DFT results

CuPd7 in No. 225 was studied in PBEsol, where its mean atomic volume equals 14.2 Å3/atom.
Within HSE06, CsTaP2O8 in No. 12 is found to have a mean atomic volume of 17.4 Å3/atom.
Within r2SCAN, Al15Ga32AsO72 in No. 143 is found to have a mean atomic volume of 9.3 Å3/atom.
In8AgLa2 in No. 123 was studied in revTPSS, where its mean atomic volume equals 25.2 Å3/atom.
When Co2V2O7 (P21/c) is measured, the volume is 11.71 Å³/atom (diffraction). Co2V2O7 (cobalt pyrovanadate) in No. 14 was studied in r²SCAN+U, where its mean atomic volume equals 11.7 Å3/atom.
As measured, Ca5Al6O14 (Cmc21) has a volume of 12.70 Å³/atom (diffraction). Ca5Al6O14 in Cmc21 was studied in r2SCAN, where its mean atomic volume equals 12.7 Å3/atom.
When WS2 (P63/mmc) is measured, the volume is 17.68 Å³/atom (diffraction). Within r²SCAN+rVV10, 2H-tungsten disulfide (nonmagnetic calculation) is found to have a mean atomic volume of 18.3 Å3/atom.
Within r²SCAN+rVV10, CdHgAsI in No. 51 is found to have a mean atomic volume of 33.0 Å3/atom.
Within LDA, Pt7Ru in No. 225 is found to have a mean atomic volume of 14.6 Å3/atom.
Within PBEsol, Mn11Pd21 in P4/mmm is found to have a mean atomic volume of 14.2 Å3/atom.
Ca3Bi2O7 in Cmc21 was studied in r²SCAN+rVV10, where its mean atomic volume equals 14.6 Å3/atom.
In experiments on Sr3B2S6 (C2/c), the volume is 23.05 Å³/atom (diffraction). Within r2SCAN, Sr3B2S6 in No. 15 is found to have a mean atomic volume of 23.4 Å3/atom.